compound  symmetry  system  functional  remark  result  experiment
wurtzite AlN  P6₃mc  (112̄0)-oriented surface, 4.7 Å thick layer  DFT (PBEsol)  -  surface energy σ 2.51 J m-2  -
hexagonal Ti₂Ga  P6₃/mmc  -  PET-MAD-S 1.6 (machine-learned potential)  -  cell volume per atom 16.0 Å³ per atom  volume 16.15 Å³/atom (diffraction)
GeBiSbTeSe₃  -  atomically thin sheet  LAK  doubtful  VBM depth below vacuum 5.86 eV  -
cubic MgMn  Pm3̄m  -  r2SCAN meta-GGA  -  unit-cell edge length a 3.282 angstrom  -
PtGe2  Pnnm  neutral Pt-on-Ge antisite, 24-atom cell  DFT (PBEsol)  -  mean outward displacement of first-shell atoms from the defect site 0.105 angstrom; maximum atomic displacement in the host lattice 0.274 angstrom  -
trigonal ordered WS₁.₅Se₀.₅  P3m1  neutral H at an interstitial site (Hᵢ), 24 atoms per supercell  rev-vdW-DF2  -  maximum atomic displacement in the host lattice 0.085 angstrom  -
moissanite-6H (SiC)  -  substitutional Al impurity at the Si site (Al_{Si}) (site 1 of 3), 1/24 substitution  PW91  doubtful: it includes the strain energy of another functional's geometry  ΔE_sub 1.54 eV  -
tetragonal MgTaNbO₆  P4̄2₁m  (100)-oriented surface, 4.7 Å thick layer  DFT (PBEsol)  -  electron affinity (EA) 4.90 eV  -
B2 VMn  -  (110)-oriented surface, 15.9 Å thick layer  DFT-LDA  doubtful  work function 5.03 eV  -
monoclinic Mg₅HgSTe₃Se₂  Cm  -  MACE-MPA-0 (machine-learned potential)  -  formation energy per atom -0.94 eV/atom  -
tetragonal HfZr₂N₃  I4/mmm  (001)-oriented surface, 6.9 Å thick layer  WC  doubtful: it includes the strain energy of another functional's geometry  surface energy σ 1.69 J m-2  -
cubic NaIn  Pm3̄m  -  DFT-LDA  doubtful: it includes the strain energy of another functional's geometry  formation energy per atom -0.06 eV/atom  -